At the MS2 level, CoO<sub>4</sub>V in Cmmm, No. 65 (+2% biaxial strain in the (100) plane) shows a mean density of states in a window of roughly ±0.2 eV centred on E<sub>F</sub> of 0.261 states/eV per atom.
According to MS0, C<sub>5</sub>Mo<sub>2</sub>Ti<sub>2</sub>W in R3m, No. 160 has a mean density of states in a window of roughly ±0.2 eV centred on E<sub>F</sub> of 0.454 states/eV per atom.
According to rVV10, CoSbSe<sub>4</sub> in C2/m, No. 12 has a formation energy per atom of -0.18 eV atom⁻¹.
At the r²SCAN level, SnGe2SiTe8 in P-4 (remark: doubtful: it relaxed to a cell whose proportions differ from the given one's by over 8%) shows an average volume per atom of 36.8 A^3/atom.
At the HSE06 level, MnSn<sub>2</sub> in I4/mmm, No. 139 (remark: not the ground state; doubtful: it relaxed to a cell whose proportions differ from the given one's by over 8%) shows an average volume per atom of 23.6 A^3/atom. When MnSn2 (I4/mcm) is measured, the volume is 20.13 Å³/atom (diffraction).
At the HSE06 level, AgLuS<sub>2</sub> in I4<sub>1</sub>md, No. 109 (at 3 GPa) shows an average volume per atom of 20.5 A^3/atom.
According to PBEsol, Ba2GaSe4 in P21/c has a lattice parameter a of 13.12 Å, a cell length b of 6.394 Å, a unit-cell parameter c of 20.43 Å, a D<sub>calc</sub> of 5.280 g/cm^3, a mean nearest-neighbour distance of 2.629 Å and a β (conventional cell) of 104.3 deg. As measured, Ba2GaSe4 (P21/c) has a = 13.239, b = 6.431, c = 20.643 Å (single crystal, single-crystal X-ray diffraction, on the paper's own axes).
At the r²SCAN level, MoNi<sub>8</sub>V in P4/m, No. 83 (+1.6% uniaxial strain along [100]) shows a mean density of states in a window of roughly ±0.2 eV centred on E<sub>F</sub> of 1.099 states/eV per atom, an E<sub>strained</sub> − E<sub>unstrained</sub> of 1.489 meV atom⁻¹ and a σ<sub>uniaxial</sub> (tensile > 0) of 2.868 GPa.